Computed values

DFT-r2SCAN predicts that rhombohedral Cl1 K4 P1 in R-3m, No. 166 has an energy of formation of -0.91 eV per atom.
optB88-vdW predicts that BiPbAsI2 in P-6m2 has a lowest optical phonon at the zone centre (negative if imaginary) of -49.87 cm⁻¹.
DFT-PBEsol gives HfNi3 in R-3m an energy of formation of -0.54 eV per atom. Experimentally, HfNi3 (P63/mmc) has a formation enthalpy of -200 kJ/mol.
DFT-PBEsol gives B2 FeSi a volume of 10.2 Å³ per atom.
DFT-PBEsol gives orthorhombic Nb1 P1 Zr1 in Pnma, No. 62 ((001) biaxial strain, ε = -1.2%) a longest distance from Nb to its first shell of neighbours of 2.750 Å and a strain normal to the (001) plane of 0.749 %.
PW91 gives trigonal In1 Li1 Te2 in P3m1, No. 156 ((0001) biaxial strain, ε = +2.25%) a volume of 35.0 Å³ per atom.
DFT-PBEsol predicts that MnVNP in Cc (+0.8% biaxial strain in the (001) plane) (remark: doubtful: the average over energy may be far from the value at the Fermi level itself, and can even change the other way) has a density of states within about 0.4 eV of the Fermi level of 0.787 states/eV per atom.
MACE-MPA-0 (machine-learned potential) predicts that trigonal C1 Si3 in P3m1, No. 156 ((0001) biaxial strain, ε = +1.2%) has a volume of 14.8 Å³ per atom.